AlGaZnSe$_4$ in I$\bar{4}$ by PBEsol+D3 → formation enthalpy -0.7 eV atom⁻¹
CoPtNi2 in R-3m by PET-OMat-S (machine-learned potential) (remark: without LO-TO splitting) → ω$_{max}$(Γ) 283 cm^-1
Lu3InGaN5 in R3m by DFT (LDA) → crystal density 10.88 g/cm^3, mean nearest-neighbor separation 2.270 Å, lattice constant a 3.263 Å, cell parameter along the c axis 38.70 Å, average distance from the Lu site to its 6 nearest neighbors 2.302 Å
FeLi$_2$O$_3$ in Cmc2$_1$, ε$_{biax}$ = +1% in the (100) plane by DFT (r2SCAN) → maximum spin magnetic moment on a single atom 3.065 μB
Ru$_2$CaSrO$_6$ in Amm2, -3% [010] uniaxial strain, lateral dimensions fixed by DFT (PBEsol) → mean nearest-neighbor separation 2.052 Å, shortest bond length from O to its first coordination sphere 1.929 Å, maximum distance from O to its first-shell neighbors 2.005 Å
Ga$_2$InN$_3$ in P3m1 by DFT (PBE) (remark: doubtful: it includes the strain energy of another functional's geometry) → formation enthalpy -0.2 eV atom⁻¹
ordered Sn$_{0.2}$Ge$_{0.8}$S in R3m by PET-OMat-S (machine-learned potential) → bulk modulus 36 GPa
Sn$_5$Si$_7$ in P3m1, ε$_{biax}$ = +0.8% in the (10$\bar{1}$0) plane by DFT (PBE) → cell parameter along the c axis 20.97 Å, crystal density 4.091 g/cm^3, mean nearest-neighbor separation 2.511 Å, shortest bond length from Sn to its first coordination sphere 2.593 Å, maximum distance from Sn to its first-shell neighbors 2.885 Å, lattice strain perpendicular to the (10$\bar{1}$0) planes -0.771 %
TaP in P-6m2, -1.2% biaxial strain in the (0001) plane by DFT (r2SCAN) → frequency of the lowest Γ-point optical mode (negative values denote imaginary frequencies) 324.6 cm^-1
cubic CsO$_4$Cl in F$\bar{4}$3m, ε$_{biax}$ = +2.4% in the (001) plane by PW91 → volume per atom 22 Å³/atom; vs experiment: unstrained CsO4Cl (F-43m): volume 21.01 Å³/atom (diffraction)
AlFe$_6$AsN$_2$ in I$\bar{4}$2m by PET-OMat-S (machine-learned potential) → volume per atom 11 Å³/atom
PtWP$_2$F$_2$ in P3m1, pressure: 1.5 GPa by rev-vdW-DF2 → volume per atom 16 Å³/atom
Hf$_3$S$_5$Te, free-standing 2D crystal, strained +3% along both in-plane axes by PET-OMat-S+D3(BJ) (machine-learned potential) → frequency of the lowest Γ-point optical mode (negative values denote imaginary frequencies) 50.08 cm^-1
AlB$_3$N$_2$P$_2$ in P3m1 by DFT (LDA) → calculated band gap E$_g$ 0.0 eV
SnHfS$_4$ in P$\bar{3}$m1 by PBE+D3(BJ) → lattice constant a 3.636 Å, cell parameter along the c axis 11.59 Å, crystal density 5.321 g/cm^3, mean nearest-neighbor separation 2.561 Å
w-BN, ε$_{biax}$ = -0.8% in the (10$\bar{1}$0) plane by DFT (PBEsol) → elastic strain energy 2.643 meV atom⁻¹, mean in-plane normal stress in the tension-positive convention -8.619 GPa
Co6AuGe4 in R-3m by DFT (PBE) → volume per atom 13 Å³/atom
ScNiP in F-43m by hybrid DFT (HSE06) → calculated band gap E$_g$ 0.9 eV
Cr$_2$VO$_6$ in P$\bar{4}$2$_1$m by DFT (PBEsol) → formation enthalpy -2.2 eV atom⁻¹
TiNiGe2 in Pmn21, -2.25% uniaxial strain along [100] by SevenNet-0 (machine-learned potential) (remark: doubtful: it relaxed to a cell whose proportions differ from the given one's by over 8%) → volume per atom 15 Å³/atom
TaSbO$_5$ in Pm by hybrid DFT (HSE06) → calculated band gap E$_g$ 3.1 eV
Ir$_2$RuTiO$_8$ in Pmmm, (001) plane strained biaxially by +2%, remaining dimensions unchanged by MACE-MPA-0 (machine-learned potential) → elastic strain energy 15.17 meV atom⁻¹, mean in-plane normal stress in the tension-positive convention 10.51 GPa
corundum-type In$_2$O$_3$ in R$\bar{3}$c, ε$_{biax}$ = +1.5% in the (0001) plane by PBE0@PBE → calculated minimum direct band gap 3.260 eV; vs experiment: unstrained In2O3 (bixbyite, Ia-3): band gap 2.9 eV (direct)
γ''-FeN, ε$_{biax}$ = +0.5% in the (001) plane by DFT (r2SCAN) → volume per atom 9 Å³/atom; vs experiment: unstrained FeN (F-43m): volume 9.99 Å³/atom (diffraction)